DFT results

VPt4Se10 [C2/m] | r²SCAN+rVV10 | near-Fermi-level density of states (DOS, window half-width ≈ 0.4 eV): 0.270 states/eV per atom | spin polarisation in the vicinity of the Fermi level: 40.92 % | largest atomic spin magnetic moment: 1.672 μ_B
TaTiW2 [P42/mmc] | HSE06 hybrid DFT | calculated band gap: 0.00 eV
cotunnite hafnium dioxide [Pnma, No. 62], (001) biaxial strain, ε = +3% | GLLB-SC | effective mass of electrons: 0.91 mₑ
trigonal Pb5Se6Sn [P-3m1, No. 164], (11-20) biaxial strain, ε_∥ = +3%, ε_⊥ = 0 | LAK | calculated band gap: 0.77 eV
rhombohedral Al4As4In3P3 [R3m, No. 160] | SevenNet-0 (machine-learned potential) | volume per atom: 24.7 Å³/atom
cubic Cu3LiTe4Zr [P-43m, No. 215] | r2SCAN meta-GGA | volume per atom: 26.2 Å³/atom
tetragonal LaNiRhSn2 [P4/nmm, No. 129], (001) biaxial strain, ε = -4.5% | r2SCAN meta-GGA | a-axis length: 4.253 angstrom | cell parameter along the c axis: 11.12 angstrom | density ρ: 8.883 g/cm^3 | average distance from each atom to its closest neighbor: 2.715 angstrom | minimum first-shell coordination distance d_min of Sn: 2.561 angstrom | first-shell Sn bond distance (max.): 2.602 angstrom
epsilon-Ti2N [P42/mnm], -4.5% uniaxial strain along [001] | WC | near-Fermi-level density of states (DOS, window half-width ≈ 0.2 eV): 0.487 states/eV per atom
Ir2Pd2CoNi3Si4 [Fmm2], C2 order | HSE06 hybrid DFT | near-Fermi-level density of states (DOS, window half-width ≈ 0.4 eV): 0.336 states/eV per atom
rhombohedral Co4MgTi3 [R-3m, No. 166] | r2SCAN meta-GGA (remark: doubtful) | a-axis length: 4.211 angstrom | cell parameter along the c axis: 20.66 angstrom | density ρ: 6.338 g/cm^3 | average distance from each atom to its closest neighbor: 2.531 angstrom
YGa3 [Pm-3m], -3% biaxial strain in the (001) plane, other dimensions held | r2SCAN meta-GGA (remark: doubtful) | average electron speed at the Fermi level: 7.512 10⁵ m/s
PdO2F2 [P-1], +1.6% biaxial strain in the (100) plane | r²SCAN+D3(BJ) | first-shell O bond distance (max.): 1.291 angstrom | strain along the (100) plane normal: -1.964 %
tetragonal CoTa8 [I4/mmm, No. 139], (001) biaxial strain, ε = -3% | r2SCAN meta-GGA | strain along the (001) plane normal: 3.345 %
tetragonal MgNiPt2 [P4/mmm, No. 123], ferromagnetic (001) planes stacked antiferromagnetically | mBEEF | total magnetic moment per atom: 0.00 μ_B/atom
orthorhombic CdCsF5Rb2 [Immm, No. 71], (100) biaxial strain, ε = -2.25% | DFT (PBEsol) (remark: doubtful) | harmonic mean of the directional hole effective masses: 1.912 mₑ
rhombohedral Co2Ni2RuSi10 [R3m, No. 160] | SevenNet-l3i5 (machine-learned potential) | bulk modulus: 172 GPa
trigonal PtSe2Te2W [P-3m1, No. 164] | r²SCAN+rVV10 (remark: doubtful: differences from other cells or methods may come from unequal k-meshes, smearings or other settings) | bulk modulus: 40 GPa
MgZrTe2 [P63/mmc] | r2SCAN meta-GGA | bulk modulus: 69 GPa
trigonal ordered Si0.5Ge0.5 [P3m1, No. 156] | DFT-LDA | harmonic mean of the directional hole effective masses: 0.184 mₑ
Mo3VS2Se6 [Pm], +2.4% biaxial strain in the (001) plane | r²SCAN+D3(BJ) | volume per atom: 20.3 Å³/atom
trigonal SSe5Sn2V [P3m1, No. 156], with the lattice vectors of TaSn2SSe5 | rev-vdW-DF2 | total magnetic moment per atom: 0.12 μ_B/atom
C2H8FN4O4P [Cc], -1.6% uniaxial strain along [001] | HSE06+D3 | effective mass of electrons: 3.14 mₑ
tetragonal ordered Cs0.5K0.5AlPb [P4mm, No. 99] | PET-MAD-S 1.6 (machine-learned potential) | Voigt–Reuss–Hill shear modulus: 5.36 GPa | Hill-averaged Young's modulus: 13.34 GPa | elastic stiffness constant C11: 42.67 GPa | elastic stiffness constant C12: 1.77 GPa | elastic stiffness constant C13: 7.99 GPa | elastic stiffness constant C33: 4.54 GPa
rhombohedral AlBa2Co [R3m, No. 160] | PET-OMat-S (machine-learned potential) (remark: without LO-TO splitting) | top zone-centre optical mode: 263 1/cm
FeCo2Si [P4/mmm] | SevenNet-0 (machine-learned potential) (remark: doubtful: it relaxed to a cell whose proportions differ from the given one's by over 8%) | lowest optical phonon frequency at Γ (imaginary shown as negative): 148.6 1/cm
hexagonal ordered Cd0.5Zn0.5S0.5Se0.5 [P63mc, No. 186], (10-10) biaxial strain, ε = +2% | r²SCAN0 | calculated lowest direct bandgap: 2.957 eV; vs experimental value: Cd0.5Zn0.5S0.5Se0.5 (wurtzite, P63mc): band gap = 2.43 eV (film, 300 K, optical transmission)
monoclinic Br2ISn [C2/m, No. 12], (001) biaxial strain, ε = -1% | HSE06+D3 | volume per atom: 46.2 Å³/atom
Hf3S2Se2Te2 [P3m1], +1.8% shear strain between [1-100] and [0001] | r²SCAN+D3(BJ) | near-Fermi-level density of states (DOS, window half-width ≈ 0.2 eV): 0.160 states/eV per atom | total energy per atom referenced to zero strain: 0.253 meV per atom | stress in shear: 0.168 GPa
cubic BiCa2O6Ta [Fm-3m, No. 225] | WC (remark: doubtful: it includes the strain energy of another functional's geometry) | E − E(Amm2): 141.2 meV per atom
monoclinic C8H6Se2 [P21/c, No. 14] | TASK (remark: doubtful) | effective mass of electrons: 2.81 mₑ
rhombohedral AuCa4Pd2 [R-3m, No. 166] | r2SCAN meta-GGA | volume per atom: 25.4 Å³/atom
AgCd2AlSe4 [P1], P1 order with 54% unlike pairs | r2SCAN meta-GGA | volume per atom: 26.8 Å³/atom